We ran r2SCAN on FePd3Ni4 (space group I4/mmm) and found that its theoretical bandgap energy is 0.00 eV.
When Ir8Te5S7 (space group P1) is calculated with PBEsol, the theoretical bandgap energy is 0.00 eV.
When zinc metasilicate (ZnSiO3) (space group R3c) is calculated with PBEsol+U, the theoretical bandgap energy is 3.92 eV.
When scheelite-type CaMoO4 (space group I41/a) is calculated with HSE06, the theoretical bandgap energy is 4.86 eV. In the lab, CaMoO4 (I41/a) shows a band gap of 3.87 eV (powder, optical band gap).
When VHf2SeS5 (space group Cm) (under 3 GPa) is calculated with r²SCAN+rVV10, the theoretical bandgap energy is 0.00 eV.
We ran PBEsol+D3 on Ga3AlP4 (space group Cm) and found that its theoretical bandgap energy is 1.41 eV.
When Sc4Ag2AuAl (space group R-3m) is calculated with HSEsol+SOC, the theoretical bandgap energy is 0.00 eV.
We ran HSE06 on Ag3Cd2SbO6 (space group C2/m) (constrained to the Ag3Cd2BiO6 lattice) and found that its theoretical bandgap energy is 1.40 eV.
When beta-acetonitrile (MeCN) is calculated with GW (G0W0@HSE06), the theoretical bandgap energy is 11.20 eV.
When LaNiAs (space group P6_3/mmc) (constrained to the LaNiSb lattice) is calculated with rMS-RPBEl, the theoretical bandgap energy is 0.00 eV.
We ran LDA on C6Cl4S6Fe2 (space group C2/m) (under 2 GPa) and found that its theoretical bandgap energy is 1.34 eV.
We ran r2SCAN on NiRhAl4 (space group P3m1) and found that its theoretical bandgap energy is 0.00 eV.